{"formula": "CaC2-type barium dioxide", "xc": "r²SCAN+U+rVV10", "mean atomic volume [Å3/atom]": 16.3, "lab value": "volume = 16.52 Å³/atom (diffraction)"}
{"formula": "CuAlSiTe4", "sg": "Pc, No. 7", "xc": "r²SCAN+rVV10", "mean atomic volume [Å3/atom]": 28.7}
{"formula": "KCu2BS3", "sg": "Pnma, No. 62", "xc": "HSE06+D3", "E_form [eV/atom]": -0.64}
{"formula": "Ca2Sb2O5", "sg": "P2_1/m, No. 11", "xc": "DFT (r2SCAN)", "mean atomic volume [Å3/atom]": 16.3}
{"formula": "ordered Mg5.75Zn0.25SbAsN2", "sg": "P4/mmm, No. 123", "xc": "a search for surface states (r²SCAN)", "remark": "may differ on a face or cut of like energy; a learned potential puts a cut that couldn't be used 0.21 J/m² lower", "calculated extension of empty surface states into the gap from the conduction band edge [eV]": 0.34, "calculated extent of occupied surface states into the band gap [eV]": 0.33, "calculated total extent of surface states into the band gap [eV]": 0.67}
{"formula": "TaV3SiTe4", "sg": "Ama2, No. 40", "case": "(011) face, slab: large", "xc": "RPBE", "RPBE-calculated adsorption energy E_ads for CO [eV]": -0.01}
{"formula": "scheelite lithium yttrium tetrafluoride", "xc": "r²SCAN+rVV10", "net magnetic moment μ [μB/atom]": 0.00}
{"formula": "Ba4CeMn3(PO4)8", "sg": "C2/m, No. 12", "xc": "hybrid DFT (HSE06)", "ρ [g/cm³]": 4.00, "energy above the lowest-energy combination of other phases [meV/atom]": 22}
{"formula": "Ta2NbC3", "sg": "Immm, No. 71", "xc": "DFT (r2SCAN)", "ρ [g/cm³]": 12.17, "energy above the lowest-energy combination of other phases [meV/atom]": 13, "cohesive energy [eV/atom]": 8.21, "electronic DOS g(EF) [per eV per atom]": 0.31}
{"formula": "BaSrCuScO3Te", "sg": "P4/nmm", "case": "(001) surface", "xc": "r²SCAN+rVV10", "semilocal IP [eV]": 1.87, "electron affinity (semilocal DFT) [eV]": 0.32}
{"formula": "LaBiO3", "sg": "R3c, No. 161", "xc": "hybrid DFT (HSE06)", "calculated direct band gap [eV]": 4.50}
{"formula": "FeGa(AsO4)2", "sg": "P3_221, No. 154", "xc": "r²SCAN+U", "mean atomic volume [Å3/atom]": 14.2}
{"formula": "Ba2PdPt", "sg": "P-3m1, No. 164", "xc": "DFT (r2SCAN)", "E_form [eV/atom]": -0.75}
{"formula": "LiCu6O8", "sg": "Pc, No. 7", "xc": "DFT (r2SCAN)", "E_form [eV/atom]": -0.82}
{"formula": "YRh2Si", "sg": "P6_3/mmc, No. 194", "xc": "DFT (r2SCAN)", "E_form [eV/atom]": -1.07}
{"formula": "Rh6Sn5B2", "sg": "P-62m", "case": "(10-10) surface, slab: large", "xc": "the study of adsorption in BEEF-vdW (on RPBE's structures)", "BEEF-vdW ensemble spread of the H* binding energy [eV]": 0.10, "BEEF-vdW ensemble standard deviation of the CH3 adsorption energy [eV]": 0.12, "standard deviation of E_ads(H) − E_ads(CH3) over the BEEF-vdW ensemble [eV]": 0.11}
{"formula": "Mn3Pd6Sn", "sg": "C2/m, No. 12", "xc": "DFT (r2SCAN)", "net magnetic moment μ [μB/atom]": 0.01}
{"formula": "pyrochlore-type indium pyrosilicate", "case": "interstitial hydrogen atom", "xc": "the study of a defect (r²SCAN, against HSE06's band edges)", "E_form (mid-gap Fermi level, growth conditions favoring the defect) [eV]": 0.71}
{"formula": "NaNb3N4", "sg": "P6_3/mmc, No. 194", "xc": "DFT (r2SCAN)", "E_form [eV/atom]": -1.06}
{"formula": "Hf2GeAs3", "sg": "P-4m2, No. 115", "xc": "DFT (r2SCAN)", "bulk modulus [GPa]": 121}
{"formula": "CaMg5N4", "sg": "P6_3/mmc, No. 194", "xc": "hybrid DFT (HSE06)", "calculated direct band gap [eV]": 1.01}
{"formula": "Sc4Zr2Nb4GeC8", "sg": "P2/m", "xc": "revTPSS", "ρ [g/cm³]": 5.76, "electronic DOS g(EF) [per eV per atom]": 0.51}
{"formula": "LaTaNi2Si2", "sg": "P-6m2, No. 187", "xc": "DFT (r2SCAN)", "mean atomic volume [Å3/atom]": 16.8}
{"formula": "YSiO", "sg": "R-3m", "xc": "DFT-PBEsol", "ρ [g/cm³]": 4.40, "energy above the lowest-energy combination of other phases [meV/atom]": 73}
{"formula": "TlSr11Te12O48", "sg": "P2, No. 3", "xc": "DFT (r2SCAN)", "ρ [g/cm³]": 5.20, "energy above the lowest-energy combination of other phases [meV/atom]": 9, "cohesive energy [eV/atom]": 4.45}
{"formula": "strontium zirconium selenide (SrZrSe3)", "sg": "Pnma, No. 62", "case": "(101) face", "xc": "DFT (r2SCAN)", "E_surf [J/m^2]": 0.30}
{"formula": "FePd8", "sg": "I4/mmm, No. 139", "xc": "DFT (r2SCAN)", "E_form [eV/atom]": -0.10}
{"formula": "SmLuO2I2", "sg": "P4mm, No. 99", "xc": "DFT (r2SCAN)", "mean atomic volume [Å3/atom]": 24.7}
{"formula": "Ag2HgSiSeS3", "sg": "Cm, No. 8", "xc": "the study of doping limits (r²SCAN, against HSE06's band edges)", "n-type doping limit (E_CBM − EF) [eV]": 0.42, "p-type doping limit relative to the valence band maximum [eV]": 0.21, "larger of the n-type and p-type doping limits [eV]": 0.42}
{"formula": "NaCu4Zn5Sn2", "sg": "P4/mbm, No. 127", "case": "(100) face", "xc": "DFT (r2SCAN)", "E_vac − EF [eV]": 3.77}
{"formula": "NiPt2B", "sg": "Pnma, No. 62", "xc": "DFT (r2SCAN)", "remark": "the magnetic order is undecided", "maximum local magnetic moment [μ_B]": 0.46, "magnetisation μ0M [T]": 0.13, "magnitude of the spin polarization at the Fermi level [%]": 45, "energy of the lowest non-ferromagnetic order relative to the ferromagnetic state [meV per magnetic atom]": 3}
{"formula": "Ni4GaGe3", "sg": "Pm, No. 6", "xc": "DFT-PBEsol", "ρ [g/cm³]": 8.30, "energy above the lowest-energy combination of other phases [meV/atom]": 17, "electronic DOS g(EF) [per eV per atom]": 0.27}